First-principles data

[r2SCAN+rVV10] rhombohedral YbPSe3 [R-3]: formation energy = -1.0 eV atom⁻¹
[r2SCAN+U] hübnerite (manganese tungstate): calculated Kane energy at the minimum direct band gap = 0.18 eV, calculated absorption onset offset E_onset − E_g = 0.12 eV, Δn at 589 nm = 0.272, index of refraction at 589 nm = 2.54 [experiment: size of the birefringence = 0.13 (hübnerite, single crystal, at 589 nm), refractive index = 2.22 (huebnerite, at 589 nm)]
[r2SCAN] Ga2Ge2S5 [Pna21]: calculated energy gap = 2.3 eV
[r2SCAN] zinc aluminate spinel (100) [Fd-3m] (remark: may be polar): surface formation energy = 2.3 J m⁻²
[Boltzmann equation in r2SCAN, with In's mass set to 175] orthorhombic LuInO3 [Ibca], temperature: 300, mass of: In, mass: 175.0: off-diagonal share of the phonon thermal conductivity at 300 K from r2SCAN Boltzmann transport with one atomic species assigned a different mass = 6.57 %, Γ_4ph/Γ_total of heat-carrying phonons at 300 K (r2SCAN, BTE, mass of one element changed) = 3.3 %, phonon mean free path at 50% cumulative lattice thermal conductivity at 300 K (BTE, r2SCAN, one element's mass changed) = 120.7 nm, κ_L along a at 300 K (BTE, r2SCAN, one element's mass modified) = 10.95 W/m·K, phonon thermal conductivity along the b axis at T = 300 K from r²SCAN Boltzmann transport calculations with the mass of one atomic species modified = 10.45 W/m·K, κ_L along c at 300 K (r2SCAN BTE, mass of one atomic species changed) = 10.17 W/m·K
[PBEsol] orthorhombic Sc2Sn5 [Pmmn], wavelength: 633, thickness: 10: ⟨σ_abs⟩/V over the 400–700 nm band for a small sphere in H₂O = 12.1 μm² per μm³, ⟨σ_abs⟩/V over the 700–1350 nm band for a small sphere in H₂O = 3.3 μm² per μm³, avg. imaginary dielectric constant from band-to-band transitions (800–2500 nm) = 58.5
[r2SCAN+rVV10] orthorhombic ordered GeTe0.25Se0.75 (010) [Pmn2_1]: surface formation energy = 0.3 J m⁻²
[r2SCAN] orthorhombic SrY2S4 [Pnma]: lattice thermal conductivity along the a axis at 300 K from the Boltzmann transport equation with r2SCAN = 1.44 W/m·K, κ_L along b at 300 K (r2SCAN, phonon BTE) = 3.98 W/m·K, phonon thermal conductivity along the c axis at 300 K from r2SCAN Boltzmann transport calculations = 2.06 W/m·K, MFP below which phonons contribute 50% of κ_lat at 300 K (r²SCAN, BTE) = 26.0 nm, average lattice thermal conductivity κ_L at 300 K without isotope scattering (Boltzmann transport equation, r2SCAN) = 2.51 W/m·K, four-phonon scattering fraction for heat-carrying modes at 300 K from the Boltzmann transport equation with r2SCAN = 10.9 %
[r2SCAN0] trigonal SrCa2O3 [P-3m1]: calculated energy gap = 6.1 eV
[r2SCAN] Sc2RhAl [P4/mmm]: net spin moment = 0.0 Bohr magnetons per atom
[phonons alone in PBEsol, at 300 K, with spin-orbit coupling] Ti3Ta2B6 [Cmmm]: electron-phonon resistivity at 300 K (SOC included) = 12.33 μΩ cm, electron mean free path at 300 K including spin-orbit coupling = 13.1 nm
[HSE06] Cd2GeO4 [Imma]: calculated direct gap E_g^dir = 1.98 eV, calculated E_g^SOC = 1.92 eV, ρ = 6.79 g/cm³, decomposition energy ΔE_d (compound minus competing phases) = 111 meV per atom [experiment: Cd2GeO4 (Pnma): optical gap = 3.15 eV (taken as an indirect transition, at an unstated temperature, from photoelectrolysis spectra); Cd2GeO4 (olivine, Pnma): density = 6.4 g/cm³ (direct density measurement)]
[r2SCANh, of the electrons alone, at long wavelengths] rhombohedral Ti8O13 [R-3]: double refraction = 0.081, real part of the refractive index = 3.756
[r2SCAN] orthorhombic Ag2HgSiS4 (310) [Pna2_1] (remark: perhaps lowered by a distortion): surface formation energy = 0.2 J m⁻²
[r2SCAN] rhombohedral TaMo2C2 [R-3m]: bulk modulus B_0 = 300 GPa
[r2SCAN+rVV10] Sb5Se [Imm2]: bulk modulus B_0 = 43 GPa
[r2SCAN+U] rhombohedral MgCoTi(AsO4)3 [R3c] (remark: without scattering by spins): κ_L along a at 300 K (BTE, r2SCAN+U) = 2.35 W/m·K, lattice thermal conductivity along the b axis at 300 K (BTE, r2SCAN+U) = 2.35 W/m·K, lattice thermal conductivity along the c axis at 300 K (BTE, r2SCAN+U) = 2.47 W/m·K, maximum directional κ_L at 300 K from the r2SCAN+U phonon Boltzmann transport equation = 2.47 W/m·K, κ_l,avg (300 K, isotopically pure, BTE, r²SCAN+U) = 2.39 W/m·K
[PBEsol] orthorhombic Ta2Ru3Pd3 [Pmmm]: formation energy = -0.3 eV atom⁻¹
[ensemble Monte Carlo (on r2SCAN's valleys corrected by HSE06)] MgZnSe2 [P-4m2]: average electron velocity over the first 50 nm at 100 kV/cm = 2.46 10⁷ cm/s, electron v_d (100 kV/cm) = 1.37 10⁷ cm/s
[r2SCAN] NaAgGa2O4 [P-3m1]: modulus of rigidity (G) = 54 GPa, modulus of elasticity in tension = 144 GPa
[r2SCAN+rVV10] HgCdTe2 [P-4m2]: net spin moment = 0.0 Bohr magnetons per atom
[r2SCAN] tetragonal ScNi4P3 [P4/mmm]: hyperbolic bandwidth = 0.00 eV, C* (CIE L*C*h) = 3, L* = 73, colour coordinate a* = -2, CIELAB yellow-blue coordinate b* = -2, minimum plasma energy over polarizations = 4.75 eV
[r2SCAN+rVV10] orthorhombic K3In4Bi4 (101) [Immm]: surface formation energy = 0.3 J m⁻²
[r2SCAN] orthorhombic HfZrSb (102) [Pnma]: surface formation energy = 1.6 J m⁻²
[r2SCAN] monoclinic TbNiZn11 [C2/m]: formation energy = -0.3 eV atom⁻¹
[r2SCAN+rVV10] NaCl-type scandium bismuthide: orientationally averaged coefficient of linear thermal expansion α_L at 300 K from fully quasiharmonic r²SCAN calculations = 12.5 10⁻⁶/K, fraction of the positive contribution to thermal expansion canceled by modes with negative Grüneisen parameters at 300 K (dispersion-corrected r2SCAN) = 0.00 %, isochoric thermal pressure coefficient with all phonon modes fully excited from r2SCAN including dispersion interactions = 2.35 MPa/K
[r2SCAN+rVV10] triclinic Pd13Ge2 (131) [P-1]: surface formation energy = 1.8 J m⁻²
[r2SCAN] hexagonal LaPdP [P6_3/mmc]: net spin moment = 0.0 Bohr magnetons per atom
[r2SCANh] cubic Ca6TiO8 [Fm-3m] (remark: without LO-TO splitting): highest phonon wavenumber at q = 0 (without LO–TO splitting) = 600 cm⁻¹
[HSE06] orthorhombic Li2TiTeO6 [Pnn2]: net spin moment = 0.0 Bohr magnetons per atom
[an independent-particle absorption spectrum (r2SCAN, shifted to HSE06's gap)] orthorhombic MgGaO(BO3) [Pnma], gap: HSE06, wavelength: 589, thickness: 500: calculated absorption onset offset E_onset − E_g = 0.15 eV, index of refraction at 589 nm = 1.75, Δn at 589 nm = 0.045
[r2SCAN] Sc2Se2S [Fddd]: cell volume per atom = 23 Å³ per atom